First-principles data

orthorhombic Sc$_2$Si$_3$ (space group Fdd2, orthorhombic) by r²SCAN -> volume 16.5 Å³ per atom
monoclinic Pb$_3$GeO$_5$ (space group P2$_1$, monoclinic) by r²SCAN -> volume 17.2 Å³ per atom [expt.: volume = 16.69 Å³/atom (diffraction)]
K2NiF4-type Sr$_2$RuO$_4$ by r²SCAN -> volume 13.7 Å³ per atom [expt.: volume = 13.55 Å³/atom (100 K, diffraction)]
CaGeO$_3$ garnet by r2SCANh -> volume 12.0 Å³ per atom [expt.: CaGeO3 (Pnma): volume = 10.32 Å³/atom (diffraction)]
tetragonal LaZr$_4$N$_5$ (space group I4/m, tetragonal) by r²SCAN -> volume 13.2 Å³ per atom
chalcopyrite CuAlS$_2$ by r²SCAN -> volume 18.4 Å³ per atom [expt.: volume = 18.38 Å³/atom (diffraction)]
GdCu2 (space group Imma) by r²SCAN -> volume 17.9 Å³ per atom
tetragonal KCo$_2$N$_2$ (space group I4/mcm, tetragonal) by r2SCAN+rVV10 -> volume 16.4 Å³ per atom
rhombohedral Na$_2$CdSn$_3$O$_8$ (space group R$\bar{3}$m, rhombohedral) by HSE06 -> volume 13.8 Å³ per atom
cubic KB$_6$ (space group Pm$\bar{3}$m, cubic) by r²SCAN -> volume 10.7 Å³ per atom
orthorhombic Zr$_4$CuO$_2$ (space group Cmcm, orthorhombic) by GGA-PBEsol -> volume 14.8 Å³ per atom
tetragonal AgHg$_2$GaTe$_4$ (space group I$\bar{4}$2m, tetragonal) by r²SCAN -> volume 33.0 Å³ per atom
orthorhombic CaNbO$_3$ by r²SCAN -> volume 12.2 Å³ per atom
lanthanum orthoferrite (LaFeO$_3$) by r2SCAN+U -> volume 12.2 Å³ per atom [expt.: volume = 12.10 Å³/atom (50 K, diffraction)]
cubic AgAu$_7$ (space group Fm$\bar{3}$m, cubic) by r²SCAN -> volume 17.6 Å³ per atom
TiSn9O20 (space group C2/m) by HSE06 -> volume 11.8 Å³ per atom
W2SiB2 (space group P4/mbm) by r²SCAN -> volume 10.5 Å³ per atom
tetragonal Co$_2$Ni$_3$ (space group I4/mmm, tetragonal) by GGA-PBEsol -> volume 10.4 Å³ per atom
monoclinic YAl$_3$N$_4$ (space group Cm, monoclinic) by r2SCANh -> volume 12.2 Å³ per atom
tetragonal Ba$_2$Ca$_2$Sb$_2$O (space group I4/mmm, tetragonal) by HSE06 -> volume 30.4 Å³ per atom
monoclinic TaSb$_2$ (space group C2/m, monoclinic) by r²SCAN -> volume 22.7 Å³ per atom
tetragonal Ta$_4$Nb$_4$Re (space group I4/mmm, tetragonal) by r²SCAN -> volume 17.5 Å³ per atom
tetragonal Li$_2$BaTe$_2$ (space group I4/mmm, tetragonal) by r2SCAN+rVV10 -> volume 28.2 Å³ per atom
monoclinic Rb$_3$Tl$_7$Bi$_4$ (space group C2/m, monoclinic) by r2SCAN+rVV10 -> volume 35.2 Å³ per atom
hexagonal Tm$_2$Ir$_9$B$_6$ (space group P6/mmm, hexagonal) by r²SCAN -> volume 13.7 Å³ per atom
tetragonal Zn$_2$SiTe$_4$ (space group I$\bar{4}$2m, tetragonal) by HSEsol -> volume 29.6 Å³ per atom
tetragonal Sr$_2$LuPt$_7$P$_3$ (space group I$\bar{4}$m2, tetragonal) by r²SCAN -> volume 18.0 Å³ per atom
tetragonal CsCd$_4$P$_3$ (space group P4/mmm, tetragonal) by r2SCAN+rVV10 -> volume 25.6 Å³ per atom
orthorhombic Y$_2$ZnAl$_3$ (space group Fmmm, orthorhombic) by r²SCAN -> volume 20.8 Å³ per atom
hexagonal Nd$_2$Mn$_3$Cu$_9$As$_7$ (space group P$\bar{6}$, hexagonal) by r²SCAN -> volume 16.0 Å³ per atom [expt.: volume = 16.05 Å³/atom (173 K, diffraction)]
orthorhombic MgGa$_2$GeN$_4$ (space group Pmn2$_1$, orthorhombic) by r²SCAN -> volume 11.5 Å³ per atom
wurtzite CdS (space group P63mc) by r2SCAN+rVV10 -> volume 25.0 Å³ per atom [expt.: volume = 25.12 Å³/atom (diffraction)]